Simulation summary

## Zn₃Bi₂ (Pn3̄m)
DFT (LDA) results
remark: without LO-TO splitting
highest phonon wavenumber at q = 0 (without LO–TO splitting): 151 cm⁻¹

## La2TaNbO8 (P2)
MACE-MPA-0+D3(BJ) (machine-learned potential) results
remark: without LO-TO splitting
highest phonon wavenumber at q = 0 (without LO–TO splitting): 755 cm⁻¹

## rock-salt ZrS (Fm-3m)
PET-OMat-S (machine-learned potential) results
remark: without LO-TO splitting
highest phonon wavenumber at q = 0 (without LO–TO splitting): 208 cm⁻¹

## Mg5ZnO6 (P2/m)
DFT (PBE) results
remark: without LO-TO splitting
highest phonon wavenumber at q = 0 (without LO–TO splitting): 614 cm⁻¹

## NiCu₂Al (R3̄m)
PET-OMat-S (machine-learned potential) results
remark: without LO-TO splitting
highest phonon wavenumber at q = 0 (without LO–TO splitting): 333 cm⁻¹

## SnWO₅ (Pm)
DFT (PBE) results
remark: without LO-TO splitting
highest phonon wavenumber at q = 0 (without LO–TO splitting): 854 cm⁻¹

## BaAlGe (P6̄m2), +2.25% biaxial strain in the (0001) plane
PET-OMAD-S (machine-learned potential) results
remark: without LO-TO splitting
highest phonon wavenumber at q = 0 (without LO–TO splitting): 304 cm⁻¹

## Cd5HgSTe5 (Cm)
PET-OMat-S (machine-learned potential) results
remark: without LO-TO splitting
highest phonon wavenumber at q = 0 (without LO–TO splitting): 227 cm⁻¹

## RuCoAl2 (Fm-3m), -2.4% uniaxial strain along [111], other dimensions held
PET-OMat-S (machine-learned potential) results
remark: without LO-TO splitting
highest phonon wavenumber at q = 0 (without LO–TO splitting): 369 cm⁻¹

## Si3As4 (P31c), -1.2% biaxial strain in the (0001) plane
DFT (PBEsol) results
remark: without LO-TO splitting
highest phonon wavenumber at q = 0 (without LO–TO splitting): 421 cm⁻¹

## InGaAlSb₃ (P3m1), +0.5% biaxial strain in the (0001) plane
PET-OMat-S (machine-learned potential) results
remark: without LO-TO splitting
highest phonon wavenumber at q = 0 (without LO–TO splitting): 301 cm⁻¹

## CdI2-type PtSe₂, -2% uniaxial strain along [1-100]
optB88-vdW results
remark: doubtful: it relaxed to a cell whose proportions differ from the given one's by over 8%; without LO-TO splitting
highest phonon wavenumber at q = 0 (without LO–TO splitting): 218 cm⁻¹

## RuNi (P4/mmm), +3% uniaxial strain along [100], other dimensions held
PET-OMat-S (machine-learned potential) results
remark: without LO-TO splitting
highest phonon wavenumber at q = 0 (without LO–TO splitting): 212 cm⁻¹

## TaNbC₂ (P6̄m2), +1.6% biaxial strain in the (0001) plane
DFT (r2SCAN) results
remark: without LO-TO splitting
highest phonon wavenumber at q = 0 (without LO–TO splitting): 690 cm⁻¹

## CoNiGeSi (Pmn2₁)
SevenNet-0 (machine-learned potential) results
remark: without LO-TO splitting
highest phonon wavenumber at q = 0 (without LO–TO splitting): 348 cm⁻¹

## zincblende GaN (F4̄3m)
GFN1-xTB (tight binding) results
remark: without LO-TO splitting
highest phonon wavenumber at q = 0 (without LO–TO splitting): 409 cm⁻¹
lab value: highest zone-centre phonon = 552 cm⁻¹

## HfZr2TiSe8 (I-42m)
MACE-MPA-0 (machine-learned potential) results
remark: without LO-TO splitting
highest phonon wavenumber at q = 0 (without LO–TO splitting): 239 cm⁻¹

## TiNbRu₂ (P4/mmm), -0.75% uniaxial strain along [110]
PET-OMat-S (machine-learned potential) results
remark: without LO-TO splitting
highest phonon wavenumber at q = 0 (without LO–TO splitting): 291 cm⁻¹

## chalcopyrite AgAlSe₂, on the lattice of AgGaSe2
DFT (r2SCAN) results
remark: without LO-TO splitting
highest phonon wavenumber at q = 0 (without LO–TO splitting): 356 cm⁻¹

## Co₃Cu₃Ni₂ (Pmm2)
PET-OMat-S (machine-learned potential) results
remark: without LO-TO splitting
highest phonon wavenumber at q = 0 (without LO–TO splitting): 277 cm⁻¹

## ceria (CeO₂)
DFT (PBE) results
remark: without LO-TO splitting
highest phonon wavenumber at q = 0 (without LO–TO splitting): 417 cm⁻¹
lab value: highest zone-centre phonon = 464 cm⁻¹ (cubic fluorite, ceramic, 300 K, Raman scattering)

## TiSiO₄ (P6̄m2), +2% uniaxial strain along [1-100]
rigid-ion Morse (force field) results
remark: without LO-TO splitting
highest phonon wavenumber at q = 0 (without LO–TO splitting): 1057 cm⁻¹

## Sn2SiGeO8 (I-4)
rigid-ion Morse (force field) results
remark: without LO-TO splitting
highest phonon wavenumber at q = 0 (without LO–TO splitting): 884 cm⁻¹

## Sn2S3Se (P3m1)
PBE+D3(BJ) results
remark: without LO-TO splitting
highest phonon wavenumber at q = 0 (without LO–TO splitting): 339 cm⁻¹